Calculated properties

[r²SCAN] tetragonal hafnium germanate (I4_1/a, tetragonal): energy of formation = -2.8 eV/atom
[r²SCAN] tetragonal ordered In0.4Ga0.6N (P4_2/mmc, tetragonal): energy of formation = -0.2 eV/atom
[r²SCAN] orthorhombic LuFeBC (Pmc2_1, orthorhombic): energy of formation = -0.3 eV/atom
[r²SCAN] triclinic LiMnOs3 (P-1, triclinic): energy of formation = 0.0 eV/atom
[r²SCAN] monoclinic GeIrO3 (P2_1/c, monoclinic): energy of formation = -1.3 eV/atom
[r²SCAN] Cu4MgO3 (P2): energy of formation = -0.9 eV/atom
[HSE06] triclinic CaCu3CoGe2TaO12 (P-1, triclinic): energy of formation = -1.7 eV/atom
[r²SCAN+U] orthorhombic LiCu2O2 (Pnma, orthorhombic): energy of formation = -1.2 eV/atom; vs expt.: formation enthalpy -555.8 kJ/mol, or -1.152 eV/atom (powder, 298 K, HCl solution calorimetry at room temperature)
[PBEsol] B2 nickel monoaluminide: energy of formation = -0.7 eV/atom; vs expt.: formation enthalpy -121 kJ/mol
[r²SCAN] Ca2MoCu (P4/nmm): energy of formation = 0.3 eV/atom
[r²SCAN+rVV10] monoclinic Sc2MgGeP4 (P2/m, monoclinic): energy of formation = -1.0 eV/atom
[r²SCAN+U] hexagonal Cu5FeGa2Rh4O13 (P-6m2, hexagonal): energy of formation = -1.2 eV/atom
[r²SCAN+rVV10] orthorhombic RePdP2 (Pnma, orthorhombic): energy of formation = -0.4 eV/atom
[r²SCAN+rVV10] tetragonal Bi2NiSiS6 (I4/mcm, tetragonal): energy of formation = -0.3 eV/atom
[r²SCAN] tetragonal MnTaN (P4/nmm, tetragonal): energy of formation = -0.8 eV/atom
[r²SCAN] tetragonal W3Co2Al (P4/mmm, tetragonal): energy of formation = 0.0 eV/atom